compound	symmetry	system	theory	remark	result	experimental value
Li2CuBeP2	P-4m2	-	DFT-r2SCAN	-	total magnetic moment per atom 0.00 μB/atom	-
Ba2AsCl	C2/c	-	r²SCAN+rVV10	-	computed VBM–CBM gap 1.08 eV	-
NaAu4Ga4	I422	-	DFT-r2SCAN	-	formation enthalpy -0.30 eV atom⁻¹	-
BiF3	Cmcm	-	rev-vdW-DF2	-	cell volume per atom 13.7 Å^3/atom	BiF3 (Fm-3m): volume 12.10 Å³/atom (295 K, diffraction)
Ti2SnO5	P21/c	-	DFT-r2SCAN	-	total magnetic moment per atom 0.00 μB/atom	-
ThIn2	P6/mmm	-	DFT-r2SCAN	-	formation enthalpy -0.40 eV atom⁻¹	-
SbTeCl	P3m1	-	r²SCAN+rVV10 with independent particles and r²SCAN+rVV10's gap, at long wavelengths	-	independent-particle birefringence Δn in the long-wavelength limit 0.406; index of refraction n(λ → ∞) at the independent-particle level 3.32	-
half-Heusler TiRhSb	-	-	DFT-r2SCAN	without LO-TO splitting	highest optical phonon frequency at Γ 230 cm-1	-
Ca5MgP4	P21/m	-	r²SCAN+rVV10	-	total magnetic moment per atom 0.00 μB/atom	-
SrSnO3	Imma	-	DFT-r2SCAN	-	static dielectric constant ε0 17.0	SrSnO3 (perovskite, Pnma): static permittivity 18 (ceramic, 293 K, at 1 MHz)
Ba3AgS3Cl	R3m	-	DFT-r2SCAN	-	density 4.31 g/cm^3; decomposition energy ΔEd (compound minus competing phases) 74 meV atom⁻¹; cohesive energy of the solid 4.41 eV atom⁻¹	-
GaB2F7	C2	-	r²SCAN+rVV10	-	density 2.70 g/cm^3; decomposition energy ΔEd (compound minus competing phases) 27 meV atom⁻¹; cohesive energy of the solid 4.96 eV atom⁻¹	-
pyrochlore Nd2Zr2O7	-	temperature: 300	DFT-r2SCAN	-	largest principal value of the r2SCAN BTE lattice thermal conductivity tensor at 300 K 1.62 W m-1 K-1; κL (avg., isotopically pure, 300 K, r2SCAN-BTE) 1.62 W m-1 K-1; four-phonon (4ph) share of scattering among the phonons responsible for heat transport at 300 K from the Peierls–Boltzmann equation in r2SCAN 18 %; r2SCAN BTE mean free path Λ50 at 50% thermal conductivity accumulation at 300 K 19.8 nm	-
Nb5W	P2/m	-	DFT-r2SCAN	-	computed VBM–CBM gap 0.00 eV	-
monoclinic Rb2MoO4	-	-	DFT-r2SCAN	-	static dielectric constant ε0 6.4	-
LiPd5Se	P4/mmm	-	phonons alone in r²SCAN, at 300 K	-	r2SCAN electron mean free path at 300 K 11.2 nm	-